formula, space group, method, result, expt.
GdMoO₄Cl, "C2/m, no. 12", HSE06, calculated direct band gap 4.27 eV; calculated Eg (with SOC) 3.91 eV, -
Ba₂LuAuO₄, "P4/mmm, no. 123", HSE06, calculated direct band gap 3.04 eV; calculated Eg (with SOC) 2.66 eV, -
CrRh₇Se₃₆Cl₂₄, "P1, no. 1", HSE06, calculated direct band gap 2.48 eV, -
Ca₂LuNbO₆, "P2₁/c, no. 14", HSE06, calculated direct band gap 5.01 eV; calculated Eg (with SOC) 4.98 eV, -
Cs3LaF6, C2/m, r2SCAN, calculated direct band gap 6.54 eV, -
MgTi₂O₂(PO₄)₂, "P2₁/c, no. 14", HSE06, calculated direct band gap 5.20 eV, "band gap = 3.37 eV (powder, diffuse reflectance)"
MgCd₂Te₃, "Cc, no. 9", HSE06, calculated direct band gap 2.13 eV; calculated Eg (with SOC) 1.84 eV, -
InTa3O9, P21/m, HSE06, calculated direct band gap 4.58 eV; calculated Eg (with SOC) 4.49 eV, -
tetradymite (Bi₂Te₂S), -, HSE06, calculated direct band gap 0.63 eV; calculated Eg (with SOC) 0.33 eV, "band gap = 0.22 eV (polycrystal, from the Seebeck coefficient against temperature)"
double perovskite Ba₂CoWO₆, -, r2SCAN+U, calculated direct band gap 2.93 eV, -
CsSbSe₂, "P2₁/c, no. 14", HSE06, calculated direct band gap 2.19 eV, -
BaGdCuSe3, Cmcm, HSE06, calculated direct band gap 2.06 eV, -